DFT (PBEsol) gives tetragonal Mo₂CdCaO₈ [No. 82] (-0.5% biaxial strain in the (100) plane) an average volume per atom of 12.4 Å³/atom.
SevenNet-0 (machine-learned potential) gives orthorhombic Zr₂LaNaO₆ [No. 44] (+2.4% biaxial strain in the (001) plane) a total energy per atom referenced to zero strain of 10.75 meV/atom and an average in-plane stress (σxx + σyy)/2 (tensile > 0) of 4.996 GPa.
DFT (PBE) predicts that a sheet of ZrSn3S8 (-2.4% biaxial strain in its plane) has an E_vac − E_VBM of 6.53 eV.
PBE+D3 gives tetragonal CdSnO₂ [No. 99] a calculated VBM–CBM gap of 0.41 eV.
DFT (PBE) gives monoclinic Nb6C5 [C2/m] (+2.4% uniaxial strain along [100]) a maximum first-shell bond length around carbon of 2.312 Å and a ⟨ε⊥⟩ of -0.526 %.
DFT (PBEsol) predicts that orthorhombic TiHf₂CN₂ [No. 44] has an average volume per atom of 11.0 Å³/atom.
DFT-LDA predicts that tetragonal Zr₂GeSiO₈ [No. 115] (-1.5% biaxial strain in the (100) plane) has an electron effective mass of 0.65 m0.
DFT-LDA predicts that AgIn4 [Ccce] has a DOS within ~0.2 eV of EF of 0.416 states/eV per atom.
DFT (r2SCAN) predicts that tetragonal NbTaC₂ [No. 123] (+1.5% uniaxial strain along [110]) has a lowest zone-center optical phonon frequency (negative if imaginary) of 170.3 cm-1.
DFT (PBE) gives monoclinic CrMo₂NbN₄ [No. 10] (+3% biaxial strain in the (100) plane) a net magnetization of 0.18 μ_B/atom.
r2SCAN+rVV10 predicts that rhombohedral In₃ScO₆ [No. 146] (on the lattice of In3GaO6) has an electron effective mass of 0.30 m0.
MACE-MPA-0 (machine-learned potential) gives monoclinic Ni₂Co₃Si₁₀ [No. 12] (+2.4% biaxial strain in the (001) plane, other dimensions held) a total energy per atom referenced to zero strain of 17.84 meV/atom and an average in-plane stress (σxx + σyy)/2 (tensile > 0) of 8.342 GPa.
DFT (PBEsol) gives Mn5Pd [P-3m1] a density ρ of 9.517 g cm⁻³, a mean nearest-neighbour (NN) spacing of 2.398 Å, a cell parameter a of 2.517 Å, a c of 24.24 Å and a ⟨dNN⟩ (Mn site, 12-fold coordination) of 2.479 Å.
MACE-MPA-0 (machine-learned potential) predicts that hexagonal In₂SrAs₂ [No. 194] (-1.2% uniaxial strain along [11-20]) has a lowest zone-center optical phonon frequency (negative if imaginary) of 30.73 cm-1.
DFT-LDA predicts that cubic BiAg₂Li [No. 225] (remark: doubtful) has a DOS within ~0.2 eV of EF of 0.174 states/eV per atom.
DFT (PBEsol) gives hexagonal AlGaIn₂S₆ [No. 187] a density ρ of 4.171 g cm⁻³, a mean nearest-neighbour (NN) spacing of 2.429 Å, a cell parameter a of 3.948 Å, a c of 15.30 Å and a S-site bond distance averaged over the first neighbor shell of 2.466 Å.
DFT (PBE) predicts that tetragonal ZrHf₃O₈ [No. 115] (-2% biaxial strain in the (100) plane) (remark: doubtful) has a hole eff. mass (directional harmonic avg.) of 1.566 m0.
DFT-LDA predicts that rhombohedral MoZrCN [No. 160] has a Debye temperature derived from elastic moduli of 695.1 K.
DFT (r2SCAN) predicts that cubic TiSnPb₂O₆ [No. 225] has an electron effective mass of 0.30 m0.
HSE03 predicts that rhombohedral Pb₇S₄Se₃ [No. 166] has a calculated VBM–CBM gap of 0.59 eV.
DFT (PBE) gives a sheet of TaMoSe4 (-3% uniaxial strain in its plane, at right angles to a shortest lattice vector) (remark: without LO-TO splitting) a highest-frequency Γ mode without LO–TO splitting of 310 cm-1.
DFT-LDA gives trigonal GaIn₂N₃ [No. 164] a cell parameter a of 3.163 Å, a c of 7.781 Å, a density ρ of 8.410 g cm⁻³, a mean nearest-neighbour (NN) spacing of 2.216 Å, a d_min(Ga–first shell) of 2.157 Å and a maximum first-shell bond length around gallium of 2.157 Å.
PBE+D3(BJ) predicts that tetragonal Na₂K₂OI₂ [No. 139] has a calculated VBM–CBM gap of 1.50 eV.
Experiment gives LiF (Fm-3m) a highest zone-centre phonon of 305.2 cm⁻¹. PBE+D3(BJ) gives LiF [Fm-3m] (remark: doubtful; without LO-TO splitting) a highest-frequency Γ mode without LO–TO splitting of 288 cm-1.
DFT (PBE) gives rock-salt AgF [Fm-3m] (-0.5% biaxial strain in the (110) plane) a ⟨vF⟩ of 2.109 10⁵ m/s.
WC predicts that TiTaMoSi6 [P2] has a ΔHf of -0.59 eV/atom.
DFT-LDA gives trigonal VMoS₄ [No. 164] a net magnetization of 0.03 μ_B/atom.
DFT (PBEsol) predicts that orthorhombic Zr₂SrBaO₆ [No. 38] (+1% uniaxial strain along [001]) has a total energy per atom referenced to zero strain of 0.788 meV/atom and a longitudinal stress in uniaxial tension (+) or compression (−) of 1.917 GPa.
Experiment gives unstrained Li2S (Fm-3m) a volume of 15.62 Å³/atom (diffraction). MS2 predicts that antifluorite Li₂S (+1% biaxial strain in the (001) plane) has an average volume per atom of 15.4 Å³/atom.
rev-vdW-DF2 gives monoclinic PdSe₂O₅ [No. 15] a d_min(Se–first shell) of 1.716 Å and a maximum first-shell bond length around selenium of 1.824 Å.
DFT (PBEsol) predicts that TiNbRu2 [Fm-3m] (at 5 GPa) (remark: without LO-TO splitting) has a highest-frequency Γ mode without LO–TO splitting of 224 cm-1.
DFT (PBEsol) predicts that a sheet of InGaSe2 (+2.25% biaxial strain in its plane) has a lowest zone-center optical phonon frequency (negative if imaginary) of 44.25 cm-1.